compound, space group, theory, result, lab value
Ca2CuWO6, P-1, r2SCAN+U, largest atomic moment 0.72 μB; magnetisation 0.00 T; lead of parallel spins over the best other order -10 meV per magnetic atom, -
KTlIn2TeSe3, P4/mbm, r2SCAN+rVV10, lattice thermal conductivity in its best direction at 300 K by the Boltzmann equation in r2SCAN 0.75 W/(m K), -
Ni2B, I4/mcm, "r2SCAN, Reuss's bound at 300 K", Reuss bulk modulus at 300 K by r2SCAN 260.3 GPa, "bulk modulus 236.8 GPa (powder, high-pressure X-ray diffraction)"
TiS, I41md, r2SCAN, formation energy -1.64 eV/atom, TiS (P63/mmc): formation enthalpy -65 kcal/mol (298 K)
Mo2AlGe3, C2, r2SCAN, volume 15.0 Å³/atom, -
ZnNiPdO4, P2/m, r2SCAN+U, magnetic moment 0.00 μB/atom, -
Zr2MnNi3Sb3, Imm2, r2SCAN, formation energy -0.63 eV/atom, -
Ge5P12Se5, P21/m, a symmetry test for polarity (on r2SCAN+rVV10's structure), ideal switching field 0 MV/cm, -